Computed values

Na2Ca2N in R-3m, No. 166 by r²SCAN+rVV10 => cell volume per atom 28.5 Å3/atom
SbAsO3 in P21/c, No. 14 by r²SCAN+rVV10 => cell volume per atom 16.8 Å3/atom; vs experiment: volume = 16.33 Å³/atom (diffraction)
Cd2TeO5 in Cmcm, No. 63 by DFT-r2SCAN => cell volume per atom 14.5 Å3/atom
Cu3AuO2 in I4132, No. 214 by r²SCAN+U => cell volume per atom 14.1 Å3/atom
AlSbSiO5 in C2/c, No. 15 by HSE06+D3 => cell volume per atom 10.7 Å3/atom
CdZnSe2 in I-42d, No. 122 by DFT-HSE06 => cell volume per atom 25.9 Å3/atom
LiYF4 in I41/amd, No. 141 by DFT-r2SCAN => cell volume per atom 13.1 Å3/atom; vs experiment: LiYF4 (I41/a): volume = 11.93 Å³/atom (diffraction)
chalcopyrite CuBS2 by DFT-r2SCAN => cell volume per atom 14.1 Å3/atom
K2SrHgSb2 in Pmc21, No. 26 by r²SCAN+rVV10 => cell volume per atom 33.0 Å3/atom
MnAg2 in P4/nmm, No. 129 by DFT-r2SCAN => cell volume per atom 16.6 Å3/atom
KTlGa2Te3 in P2/m by r²SCAN+rVV10 => cell volume per atom 33.5 Å3/atom
Zr3TaN4 in Pm-3m, No. 221 by DFT-r2SCAN => cell volume per atom 11.7 Å3/atom
Ti2Nb4V4O11 in C2/m, No. 12 by r²SCAN+U => cell volume per atom 11.0 Å3/atom
CoCuAl3 in P3m1, No. 156 by DFT-r2SCAN => cell volume per atom 13.9 Å3/atom
W3MoRe2C6 in P-6 by DFT-r2SCAN => cell volume per atom 10.2 Å3/atom
Y2Cu3Zn8Al6 in R-3m, No. 166 by DFT-PBEsol => cell volume per atom 15.2 Å3/atom
BaTa2O6 in P-31m, No. 162 by r²SCANh => cell volume per atom 15.6 Å3/atom
YTiO3F in C2/m, No. 12 by DFT-r2SCAN => cell volume per atom 13.6 Å3/atom
MnFe2TcO6 in R3, No. 146 by r²SCAN+U => cell volume per atom 10.6 Å3/atom
ScHf2N3 in I4/mmm, No. 139 by DFT-r2SCAN => cell volume per atom 11.5 Å3/atom
Ba3TiRuO6 in R-3c, No. 167 by DFT-PBEsol => cell volume per atom 14.4 Å3/atom
YAlH6 in R-3m, No. 166 by r²SCAN+rVV10 => cell volume per atom 8.4 Å3/atom
KHf4N5 in R-3m, No. 166 by DFT-r2SCAN => cell volume per atom 12.9 Å3/atom
Mg6B2N in P-6m2, No. 187 by DFT-r2SCAN => cell volume per atom 15.5 Å3/atom